Computed values

Q: What does r2SCAN+rVV10 give for SnVS3Se in P21/m?
A: The density of states within about 0.4 eV of the Fermi level is 0.488 states/eV per atom, the spin polarisation near the Fermi level is 58.49 % and the largest spin moment on one atom is 1.293 μB.

Task: estimate the DFT (PBE) result for the (11-20) ordered PbS0.5Se0.5 surface in R-3m (4.3 Å thin film).
Answer: electron affinity 3.1 eV

Q: What does r2SCAN+D4 give for the (11-20) surface of GaAl2As3 in P3m1 (8.0 Å film)?
A: The ionization energy is 5.5 eV.

Task: estimate the LDA+SOC result for a 2D sheet of berndtite (SnS2) in P-3m1 (thickness 1 layer).
Answer: calculated band gap 1.4 eV
When SnS2 (P-3m1) is measured, the band gap is 2.27 eV (monolayer).

Q: What does revPBE give for a sheet of orthorhombic GeS in Pnma (2 layers)?
A: The electron affinity is 3.3 eV.
As measured, GeS (Pnma) has an electron affinity of 4.11 eV (photoemission ionisation energy minus band gap).

Q: What does DFT (PBEsol) give for Si substituting for As (site 1 of 3) in Ga2PAs in Pm (1 in 6)?
A: The calculated widest gap near the Fermi level is 0.753 eV and the calculated gap between filled and empty levels is 0.000 eV.
In experiments on undoped GaP0.5As0.5 (alloy, F-43m), the band gap is 2.05 eV.

Task: estimate the PBE+D3(BJ) result for a Cl atom occupying a S lattice site (site 3 of 3) in Mo3WS3Se5 in P3m1 (on 1 of 9 sublattice sites).
Answer: substitution energy 1.3 eV

Q: What does DFT (r2SCAN) give for a Bi atom occupying a Si lattice site (next to 4 Hf and 4 Si) in HfSi2 in C2/c (on 1 of 20 sublattice sites)?
A: The density of states within about 0.4 eV of the Fermi level is 0.279 states/eV per atom.

Q: What does DFT (PBEsol) give for the (1 1 0) pyrite-type RuO2 surface (6.8 Å thin film)?
A: The mean distance to the nearest neighbour is 1.888 Å, the distance between the film's outermost nuclei is 6.561 Å and the shortest distance between two atoms is 1.851 Å.

Task: estimate the PET-OMat-S (machine-learned potential) result for Cu2SrSb2 in P4/nmm.
Answer: volume 23 Å³/atom

Task: estimate the DFT (PBE) result for a neutral interstitial Li atom in CGeSi14 in P-4m2 (pure-element reservoirs, 32-atom supercell) (remark: doubtful: it includes the strain energy of another functional's geometry).
Answer: formation energy 0.4 eV

Task: estimate the DFT (PBEsol) result for Cs3Rb3Cl3I2Br in Cmm2.
Answer: shear modulus (Hill average) 7.84 GPa, Young's modulus (Hill average) 20.21 GPa, highest zone-centre vibration of the computed cell 114.2 cm⁻¹ and energy of mixing from CsRbClBr and CsRbClI in the P4mm structure 4.475 meV/atom

Q: What does DFT (PBEsol) give for the (0001) ordered Sn0.5Ge0.5 surface in R-3m (7.2 Å thick hydrogen-passivated film) (remark: doubtful: the gap is so narrow that the bands may be crossed or inverted)?
A: The calculated band gap is 0.1 eV.

Q: What does DFT (PBE) give for cubic Laves phase Co2Ta?
A: The density of states within about 0.4 eV of the Fermi level is 1.447 states/eV per atom, the spin polarisation near the Fermi level is -14.23 % and the largest spin moment on one atom is 0.386 μB.

Q: What does DFT (LDA) give for a Sn atom occupying a Ga lattice site (site 1 of 2) in ordered Ga0.5Al0.5N in P3m1 (12.5% Sn doping)?
A: The lattice constant a is 3.148 Å, the lattice constant c is 10.26 Å, the mean distance from the doped site to its 4 nearest neighbours is 2.094 Å and the change in volume per atom is 2.961 %.

Task: estimate the DFT (PBEsol) result for S substituting for N (next to 2 Nb and 4 Ta) in TaNb2N3 in Amm2 (6.67% S).
Answer: lattice constant a 2.887 Å, lattice constant b 2.961 Å, lattice constant c 15.38 Å, mean distance from the doped site to its 6 nearest neighbours 2.337 Å and change in volume per atom 2.853 %

Task: estimate the DFT (PBEsol) result for the (110) surface of fluorite-type Al2Cu in Fm-3m (12.2 Å film).
Answer: mean distance to the nearest neighbour 2.479 Å, distance between the film's outermost nuclei 10.15 Å and shortest distance between two atoms 2.478 Å

Task: estimate the SevenNet-0 (machine-learned potential) result for an As atom occupying a Te lattice site in Bi2TeI in R-3m (on 1 of 8 sublattice sites) (remark: doubtful: it includes the strain energy of another functional's geometry).
Answer: substitution energy 0.8 eV

Task: estimate the hybrid DFT (HSE06) result for the (1 1 0) surface plane of altaite (PbTe) (9.2 Å thin film).
Answer: calculated smallest direct gap 1.423 eV
Experiment gives bulk PbTe (rocksalt, Fm-3m) a smallest direct gap of 0.32 eV (300 K, direct).

Q: What does revTPSS give for a Se atom occupying a Te lattice site in ReMoS3Te in P3m1 (on 1 of 4 sublattice sites)?
A: The density of states within about 0.4 eV of the Fermi level is 0.245 states/eV per atom.

Q: What does DFT (r2SCAN) give for the (001) surface of PdSi in P4/nmm (10.1 Å film) (remark: doubtful)?
A: The density of states within about 0.2 eV of the Fermi level is 0.215 states/eV per atom.

Task: estimate the PET-MAD-S 1.6+D3(BJ) (machine-learned potential) result for HgCd5S6 in Cm.
Answer: volume 25 Å³/atom

Q: What does DFT (PBE) give for the (100) surface of TaTe4 in P4/mcc (19.9 Å film)?
A: The work function is 4.7 eV.

Q: What does RPBE give for ordered Hf0.5Ti0.5N in P4/mmm?
A: The density of states within about 0.2 eV of the Fermi level is 0.395 states/eV per atom and the mean Fermi velocity is 7.617 10⁵ m/s.

Task: estimate the PET-OMat-S (machine-learned potential) result for Ni4AgCuSn2 in P4/mmm.
Answer: volume 14 Å³/atom

Q: What does DFT (r2SCAN) give for the (11-20) AlB2-type HfB2 surface (6.3 Å thin film)?
A: The density of states within about 0.2 eV of the Fermi level is 0.341 states/eV per atom.

Q: What does PBE+D3(BJ) give for Al4B4N4SbAs3 in P-6m2?
A: The formation energy is 0.0 eV/atom.

Q: What does DFT (PBE) give for the (1 1 0) InP surface (8.4 Å thin film)?
A: The surface energy is 0.6 J/m2.
Measurements on it find a surface energy of 0.86 J/m² ((110) face, fracture surface energy).

Task: estimate the DFT (PBEsol) result for the (11-20) AlInAsSb surface in R3m (7.8 Å thin film).
Answer: density of states within about 0.2 eV of the Fermi level 0.275 states/eV per atom

Task: estimate the non-SCC DFTB (tight binding) result for the (0001) beta-Si3N4 surface in P63/m (7.3 Å thin film).
Answer: surface energy 1.6 J/m2
In experiments on Si3N4 (phase not stated), the mean surface energy is 1.8 J/m² (clean powder).

Q: What does DFT (r2SCAN) give for the (0 1 0) PdSr2O3 surface in Immm (7.9 Å thin film)?
A: The electron affinity is 3.0 eV.

Q: What does rev-vdW-DF2 give for a 2D sheet of α-As (thickness 1 layer)?
A: The electron affinity is 4.0 eV.